DFT results

BST50 in P4/mmm, on the lattice of BaSrHf2O6 by PBEsol => calculated direct band gap 1.710 eV [measured: BaSrTi2O6 (alloy, Pm-3m): smallest direct gap 3.96 eV (film, optical transmittance)]